Simulation summary

In experiments on unstrained MgTe (β, wurtzite, P63mc), the static permittivity is 6.1. wurtzite magnesium telluride ((0001)-plane biaxial strain: -2.4%) was studied in GGA-PBEsol, where its static permittivity equals 7.8.
When unstrained ZrTiO4 (alloy, Pbcn) is measured, the band gap is 3.65 eV (diffuse reflectance at room temperature). Within GW (G₀W₀@PBE), ZrTiO$_{4}$ (zirconium titanate) [I$\bar{4}$m2] ((001)-plane biaxial strain: +1.6%) is found to have a computed smallest direct gap of 3.920 eV.
Within GGA-PBEsol, RhCo [P-6m2] is found to have a net moment of 1.19 μB/atom.
Cd4SeTe3 [P3m1] (+2% biaxial strain in the (0001) plane) was studied in MACE-MPA-0 (machine-learned potential), where its energy relative to the unstrained cell equals 5.529 meV/atom and its mean in-plane stress, positive in tension equals 1.232 GPa.
Within LDA, Ag1 Cu2 Ni1 [R$\bar{3}$m] is found to have a density of states within about 0.2 eV of the Fermi level of 0.540 states/eV per atom and a mean Fermi velocity of 5.408 10⁵ m/s.
Within vdW-DF-cx, O4 Si1 Sn1 [Cmmm] (in the unit cell of GeSiO$_{4}$) is found to have a mean electron mass of 0.37 m_e.
CoNiIn2 [P4/mmm] (-2.4% biaxial strain in the (001) plane) was studied in GGA-PBEsol, where its net moment equals 0.11 μB/atom.
Within GGA-PBE, hcp iridium [P6$_{3}$/mmc] ((11$\bar{2}$0)-plane biaxial strain: +3%) is found to have a density of states within about 0.2 eV of the Fermi level of 1.318 states/eV per atom, an energy relative to the unstrained cell of 51.80 meV/atom and a mean in-plane stress, positive in tension of 17.96 GPa.
Within GGA-PBEsol, Ru5 Si3 [Pbam] ((001)-plane biaxial strain: +0.8%) (remark: doubtful: the average over energy may be far from the value at the Fermi level itself, and can even change the other way) is found to have a density of states within about 0.4 eV of the Fermi level of 0.733 states/eV per atom.
Experiment gives unstrained SiO2 (α-quartz, P3121) an electronic permittivity of 2.4. α-quartz silicon(IV) oxide ((0001)-plane biaxial strain: +1.6%) was studied in PBE+D3(BJ), where its mean electronic relative permittivity equals 2.389.
Ba1 Mg1 O8 Si2 Sr2 [P$\bar{3}$m1] was studied in HSE06@PBE, where its computed smallest direct gap equals 6.638 eV.
La2 Lu1 O6 Y1 [P3m1] was studied in MACE-MPA-0 (machine-learned potential), where its lowest optical phonon at the zone centre (negative if imaginary) equals 52.82 cm⁻¹.
Within vdW-DF-cx, Ag3Cu3Al2 [R-3m] (remark: doubtful: it includes the strain energy of another functional's geometry) is found to have an energy of formation of -0.04 eV/atom.
Within PET-OMat-S (machine-learned potential), Al1 As4 In6 Sb3 [R3m] ((0001)-plane biaxial strain: +1%) is found to have an energy relative to the unstrained cell of 1.730 meV/atom and a mean in-plane stress, positive in tension of 0.873 GPa.
Mo2 Rh3 [P$\bar{3}$m1] (at a pressure of 10 GPa) was studied in GGA-PBEsol, where its lattice constant a equals 2.684 Å, its lattice constant c equals 22.22 Å, its density equals 11.99 g/cm³, its mean distance to the nearest neighbour equals 2.641 Å, its shortest distance from Mo to its first shell of neighbours equals 2.624 Å and its longest distance from Mo to its first shell of neighbours equals 2.869 Å.
Within r2SCAN+rVV10, Cd2 Hg1 Te3 [I$\bar{4}$m2] is found to have a computed smallest direct gap of 0.545 eV.
Measurements on GaTe0.5Se0.5 (alloy, monoclinic, C2/m) find a band gap of 1.8 eV (nanostructure, photoluminescence). Within GGA-PBE, Ga2 Se1 Te1 [Fmmm] ((001)-plane biaxial strain: +0.5%) (remark: doubtful: the gap is so narrow that the bands may be crossed or inverted) is found to have a computed smallest direct gap of 0.096 eV.
Within GFN1-xTB (tight binding), 2H-WSSe [P6$_{3}$mc] is found to have a volume of 17.8 Å³/atom.
Within RPBE, Al6 Cu1 Ir1 [P$\bar{6}$m2] is found to have a density of states within about 0.2 eV of the Fermi level of 0.339 states/eV per atom.
C1 Ge2 Si2 Sn1 [P3m1] was studied in GGA-PBE (remark: doubtful: the cell's symmetry or starting geometry may have kept it from a lower structure), where its volume equals 20.3 Å³/atom.
Within LDA, Mo1 Nb1 S1 Se3 [P3m1] ((0001)-plane biaxial strain: +3%) (remark: doubtful: it includes the strain energy of another functional's geometry) is found to have an energy relative to the unstrained cell of 38.68 meV/atom.
Al1 C1 Ta1 Zr1 [P$\bar{3}$m1] (in the unit cell of TiTaAlC) was studied in GGA-PBEsol, where its mean distance to the nearest neighbour equals 2.314 Å and its mean distance from the Zr site to its 3 nearest neighbours equals 2.190 Å.
C3 Hf8 N3 [C2/m] ((001)-plane biaxial strain: -1%) was studied in GGA-PBEsol, where its density of states within about 0.4 eV of the Fermi level equals 0.432 states/eV per atom, its energy relative to the unstrained cell equals 3.671 meV/atom and its mean in-plane stress, positive in tension equals -4.376 GPa.
Within PBE+D3, Ca3LaGe8 [P-4m2] is found to have a density of states within about 0.4 eV of the Fermi level of 0.330 states/eV per atom.
In experiments on AlAs (F-43m), the band gap is 2.15 eV (zincblende, 298 K). Within GW (G₀W₀@PBEsol), AlAs (aluminium arsenide) is found to have a computed band gap of 2.03 eV.
Within GGA-PBEsol, Ge2 Hf1 N4 [Cc] is found to have a shortest distance from N to its first shell of neighbours of 1.788 Å and a longest distance from N to its first shell of neighbours of 2.070 Å.
Al1 Mo3 Nb3 Pt1 [R3] (uniaxial strain ε = -1% along [0001]) was studied in r²SCAN, where its density of states within about 0.2 eV of the Fermi level equals 1.146 states/eV per atom.
Within GGA-PBE, Al2 Cu1 Pt1 Ru2 [P4mm] (remark: not the ground state) is found to have a volume of 13.8 Å³/atom.
Within PET-OMat-S (machine-learned potential), Fe3 Mn1 [R$\bar{3}$m] ((11$\bar{2}$0)-plane biaxial strain: -0.5%) is found to have a volume of 11.1 Å³/atom.
Co1 Ge1 Mg1 O4 [Imma] ((010)-plane biaxial strain: -0.5%) was studied in rigid-ion Morse (force field), where its volume equals 10.4 Å³/atom.
Within PBE+D3(BJ), S5 Se1 Te2 Zr4 [P3m1] (at a pressure of 2 GPa) is found to have a density of states within about 0.4 eV of the Fermi level of 0.488 states/eV per atom.
Bi1 Ga1 Se2 Te1 [P3m1] (at a pressure of 0.5 GPa) was studied in LDA, where its volume equals 24.9 Å³/atom.